Computed values

trigonal SrLiGeSe3 (space group P-31m, no. 162) was studied in HSEsol, where its calculated band gap equals 2.44 eV. rhombohedral Ac6Sr2O11 (space group R-3m, no. 166) was studied in DFT-r2SCAN, where its calculated band gap equals 3.95 eV. Within GW (G0W0 from HSE06), tetragonal MgCs3H5 (space group I4/mcm, no. 140) is found to have a calculated band gap of 5.22 eV. Within DFT-HSE06, TeSe2 (space group P2) is found to have a calculated band gap of 1.25 eV. cubic ScFeF6 (space group Fm-3m, no. 225) was studied in DFT-HSE06, where its calculated band gap equals 5.72 eV. Within DFT-HSE06, cubic GaTlRb2F6 (space group F-43m, no. 216) is found to have a calculated band gap of 6.96 eV. BiF3 (space group R-3) was studied in HSE06+D3, where its calculated band gap equals 6.00 eV. Within HSEsol, tetragonal CdK2SiS4 (space group I-42m, no. 121) is found to have a calculated band gap of 4.10 eV. Within r²SCAN0, cubic LuRbCs2Cl6 (space group Fm-3m, no. 225) is found to have a calculated band gap of 7.46 eV. Within r²SCAN+U, cubic UO3 (space group Pm-3n, no. 223) is found to have a calculated band gap of 0.00 eV. Experiment gives UO3 (phase not stated) a band gap of 2.3 eV. Within DFT-HSE06, tetragonal RuInSr2O6 (space group P4_2/n, no. 86) is found to have a calculated band gap of 2.65 eV. Within r²SCAN+rVV10, triclinic PtLa6I10 (space group P-1, no. 2) is found to have a calculated band gap of 0.30 eV. MgZnPo2 (space group I-42d) was studied in r²SCANh, where its calculated band gap equals 1.38 eV. Within DFT-PBE, La2MgGe2 (space group P4/mbm) is found to have a calculated band gap of 0.00 eV. Within DD-r²SCANH with spin-orbit coupling, trigonal HfRb2F6 (space group P-3m1, no. 164) is found to have a calculated band gap of 13.16 eV. Within DFT-r2SCAN, trigonal Mn2Mg3CaN4 (space group P3m1, no. 156) is found to have a calculated band gap of 0.70 eV. Within DFT-r2SCAN, hexagonal RhCr (space group P6_3/mmc, no. 194) is found to have a calculated band gap of 0.00 eV. Within GW (G0W0 from r²SCAN), ZnInGaS4 (space group R3m) (start: r²SCAN) is found to have a calculated band gap of 1.21 eV. Within HSE06 with spin-orbit coupling, TlCu2InSe4 (space group I-42m) is found to have a calculated band gap of 0.07 eV. Within DFT-HSE06, orthorhombic ZnCsAs (space group Cmcm, no. 63) is found to have a calculated band gap of 1.20 eV. Within DFT-HSE06, monoclinic Fe2AgLiTe4 (space group Pm, no. 6) is found to have a calculated band gap of 1.19 eV. Within DFT-HSE06, tetragonal PdNiRb2F6 (space group I4/mmm, no. 139) is found to have a calculated band gap of 3.27 eV. Within DFT-r2SCAN, CuZn5Ga (space group C2/m) (no spin) is found to have a calculated band gap of 0.00 eV. Within DFT-r2SCAN, orthorhombic AgF2 (space group Cmce, no. 64) is found to have a calculated band gap of 0.80 eV. In experiments on AgF2 (alpha-AgF2, Pbca), the band gap is 2.2 eV (ceramic, spectroscopic ellipsometry).